orthorhombic SbTaO₄ [Pnna, no. 52] by r²SCAN => lattice constant a 5.559 Å, lattice constant b 11.89 Å, lattice constant c 4.970 Å [lab value: a = 4.916, b = 11.78, c = 5.542 Å (diffraction, on the paper's own axes)]
Si3GeS8 [P1] by HSE06+D3(BJ) (remark: doubtful: it includes the strain energy of another functional's geometry) => energy of formation -0.75 eV per atom
SnGe4Si [Pm], Pb substituting for Sn (next to 3 Ge and 1 Si), 1 in 4 by HSE06 => density of states within about 0.4 eV of the Fermi level 0.028 states/eV per atom
VNiGe [Pnma], (001) surface, 7.0 Å film by PET-OMat-S (machine-learned potential) => surface energy 2.08 J/m²
orthorhombic La₂AlSi [Amm2, no. 38], (010) surface plane, thickness t = 9.0 Å by LDA => work function 3.10 eV
HfS2 [Fd-3m], (001) surface, 5.1 Å film by r²SCAN+D3(BJ) => ionization potential 6.20 eV
Ge4SiC [I-4m2], neutral Si-on-Ge antisite (next to 2 Ge and 2 Si), 30-atom cell, from the pure elements by r²SCAN => defect formation energy -0.08 eV
monoclinic Ba₃Sr₂SnS₆ [C2, no. 5] by PET-MAD-S 1.6 (machine-learned potential) => bulk modulus 43 GPa
trigonal Mg₃CdZn₄S₈ [P3m1, no. 156], substitutional bismuth on the magnesium site (Bi_Mg) (site 1 of 3), on 1 of 9 sublattice sites by HSE06 => substitution energy 4.49 eV
orthorhombic BaScAuTe₃ [Cmcm, no. 63] by PBEsol => volume 29.1 Å³ per atom
cubic ScFe₄Ga [F-43m, no. 216], neutral iron vacancy (V_Fe), 24-atom supercell, referenced to the pure elements by MACE-MPA-0 (machine-learned potential) => defect formation energy 1.45 eV
monoclinic GaAl₆As₆Sb [Cm, no. 8], neutral hydrogen in an interstitial position (Hᵢ), 42-atom supercell, referenced to the pure elements by SOGGA (remark: doubtful: it includes the strain energy of another functional's geometry) => defect formation energy 1.29 eV
rhombohedral Y₆VO₁₂ [R-3, no. 148], neutral lithium in an interstitial position (Liᵢ), 38 atoms per supercell by LDA (remark: doubtful: a missing or small moment may come from starting with too little spin, or none) => net spin moment of the cell 0.000 μB, largest spin moment on one atom 0.000 μB
Cs2KRhCl6 [Fm-3m], (110) surface, 14.9 Å film by HSE06 => theoretical band gap 3.09 eV
rhombohedral Ga₄N₃P [R3m, no. 160] by PBEsol => density of states within about 0.4 eV of the Fermi level 0.069 states/eV per atom
pyrite-type GeN₂ [Pa-3, no. 205], substitutional carbon on the germanium site (C_Ge), on 1 of 16 sublattice sites by r²SCAN => lattice constant a 4.672 Å, mean distance from the doped site to its 6 nearest neighbours 1.936 Å, change in volume per atom -0.421 %
CsAgCl3 [I4/mmm], Rb substituting for Cs, 1 in 6 by vdW-DF2 => substitution energy 0.24 eV
orthorhombic Mg₃MoN₃ [Cmcm, no. 63] by PET-OMAD-S (machine-learned potential) (remark: without LO-TO splitting) => top optical phonon 839 cm⁻¹
tetragonal Ba₄Na₄SeS₃F₄ [I4mm, no. 107] by r²SCAN => volume 22.9 Å³ per atom
La2Pt3Sn [P63/mmc], neutral Pt vacancy (next to 3 Pt), 36-atom cell, from the pure elements by HSE06 (remark: doubtful: it includes the strain energy of another functional's geometry) => defect formation energy 1.40 eV
trigonal Pb₂CdSe₃ [P-3m1, no. 164], (10-10) surface plane, thickness t = 14.6 Å by HSE12 => theoretical smallest direct gap 1.685 eV
NiTeS, nanosheet by GAM => theoretical gap between filled and empty levels 0.000 eV
monoclinic Ba₄Cu₈Te₅Se₃ [Pm, no. 6] by PBEsol => mean electron mass 0.42 electron masses
orthorhombic NaCNS [Pnma, no. 62], substitutional phosphorus on the sulfur site (P_S), on 1 of 8 sublattice sites by SevenNet-l3i5 (machine-learned potential) => substitution energy 1.58 eV
trigonal PdNi₃Au₃In₃ [P3m1, no. 156], neutral gold vacancy (V_Au) (next to 3 Au, 3 In and 5 Ni), 30-atom supercell, referenced to the pure elements by MS-B86bl (remark: doubtful: it includes the strain energy of another functional's geometry) => defect formation energy 1.78 eV
hexagonal Hf₆NiSe₂ [P-62m, no. 189], (10-10) surface plane, thickness t = 19.0 Å by BLYP => work function 3.43 eV
monoclinic NpSeO₅ [P2₁/m, no. 11], nanosheet, 1 layer thick by HSE06+D3(BJ) => ionization potential 8.12 eV
CaZrP [P4/nmm], (100) surface, 18.5 Å film by MGGAC => work function 3.62 eV
Li₅CuO₄, (100) slab, ≈10-Å-thick layer with the outermost Li substituted by K, indices in the ordered crystal's lattice basis by PBEsol => mean distance to the nearest neighbour 1.932 Å, height between the outermost atoms 10.21 Å, distance from a replaced site to the nearest atom of the rest of the film 2.338 Å
rhombohedral Yb₂PdIr₃ [R-3m, no. 166] by SevenNet-l3i5 (machine-learned potential) => elastic Debye temperature 230.6 K
RbF2 [I4/mmm] by HSE06 => volume 19.7 Å³ per atom
Ba2SnBi2 [Immm], (001) surface, 5.1 Å film by r²SCAN+SOC => surface energy 0.73 J/m²